DFT results

HfIrGe (space group P6_3mc, hexagonal); PET-OMat-S (machine-learned potential); elastic constant C44: 47.92 GPa; Poisson's ratio (Hill average): 0.356; longitudinal speed of sound in a polycrystal: 3.963 km/s; transverse speed of sound in a polycrystal: 1.871 km/s; elastic Debye temperature: 242.1 K; vs lab value: HfIrGe (Pnma): Debye temperature = 301 K (polycrystal, calorimetric, T^3 term of low-temperature specific heat)
CuNiO2, slab model of the (100) surface, thickness ≈ 7 Å, indices referred to the ordered cell; DFT (r2SCAN); net magnetic moment: 0.49 μB/atom
Sc3Cu2Zn (space group P4/mmm, tetragonal), Pd dopant on a Cu site, dopant: Pd, 12.5%; DFT (r2SCAN); lattice constant a: 3.264 Å; lattice constant c: 9.931 Å; mean distance from the doped site to its 8 nearest neighbours: 2.829 Å; change in volume per atom: 0.527 %
AcOH (space group F-43m); DFT (r2SCAN); calculated smallest direct gap: 4.284 eV
AgSnSiAs3 (space group P1, triclinic); B3LYP; energy of mixing from AgSn2As3 and AgSi2As3 in the Cc structure: 2.663 meV/atom
Pd8Cu (space group I4/mmm, tetragonal), (110) slab, 11.5 Å slab; EAM (force field); surface energy: 1.67 J/m2
Hg2ZnSTe2 (space group Cm, monoclinic), Cl dopant on a Te site (site 2 of 4), 1 of 12 replaced; r2SCAN+rVV10 (remark: doubtful); substitution energy: -0.93 eV
Cs2In2As2S, slab model of the (110) surface, roughly 12 angstroms thick, using the ordered phase's crystallographic axes, outermost cesium atoms replaced by rubidium; HSE12; ionization energy: 4.06 eV